SnReF6 (R-3) by r2SCAN => computed smallest valence-to-conduction band separation at the same k-point 2.54 eV
cubic SrF2 (Fm-3m) by HSE06 => computed band gap Eg 9.0 eV
Ag3NbSe4 (P-43m) by r²SCAN+rVV10 => formation enthalpy -0.4 eV/atom
K3HoP2O8 (No. 11) by G0W0 from r²SCAN, before the exciton (remark: 4f levels left out) => computed Eg (G0W0, no excitonic correction) 8.56 eV
Li2TeI4 (No. 63) by HSE06 => computed band gap Eg 1.6 eV
BaCd2As2 (I4/mmm) by HSE06 => computed smallest valence-to-conduction band separation at the same k-point 0.64 eV, crystallographic density Dx 6.39 g/cm^3, signed distance to the hull of all other phases (positive above) 71 meV/atom; vs experiment: BaCd2As2 (P-3m1): band gap = 0.73 eV (powder, photoluminescence)
MnUSbN (No. 129) by r²SCAN+rVV10 => maximum local moment m_max 3.81 μB, saturation magnetization 0.00 T, absolute DOS spin polarization at EF 0.0 %, E(lowest non-FM order) − E(FM) -65 meV per magnetic atom
Pa2AsSe (No. 166) by r2SCAN => magnetization M 0.0 μB/atom
HfBiKS4 (No. 11) by r²SCAN+rVV10 => computed smallest valence-to-conduction band separation at the same k-point 1.58 eV
Ta2PdS6 (No. 12) by r²SCAN+rVV10 => crystallographic density Dx 6.25 g/cm^3, signed distance to the hull of all other phases (positive above) -29 meV/atom, cohesive energy per atom 5.38 eV/atom, electronic density of states at the Fermi level N(EF) 0.07 per eV per atom
bismuth metasilicate (No. 15) by r2SCAN => magnetization M 0.0 μB/atom
Cr3Tl2RbSe6 (No. 12) by r2SCAN => formation enthalpy -0.8 eV/atom
ordered Mg0.8Cd0.2Te (No. 119) by HSE06 => magnetization M 0.0 μB/atom
lead titanate (No. 148) by r²SCAN+rVV10 => crystallographic density Dx 6.62 g/cm^3, signed distance to the hull of all other phases (positive above) 47 meV/atom, cohesive energy per atom 5.87 eV/atom; vs experiment: PbTiO3 (tetragonal perovskite, P4mm): density = 7.97 g/cm³
chalcopyrite copper iron sulfide by HSE06 => computed band gap Eg 1.6 eV; vs experiment: band gap = 0.53 eV (chalcopyrite, 298 K)
K4MgCr2F11 (C2/c) by a study of an altermagnet's splitting in HSE06 (with r²SCAN+U's k-mesh correction) (remark: from a coarse k-mesh) => average altermagnetic spin splitting (HSE06) 0.126 eV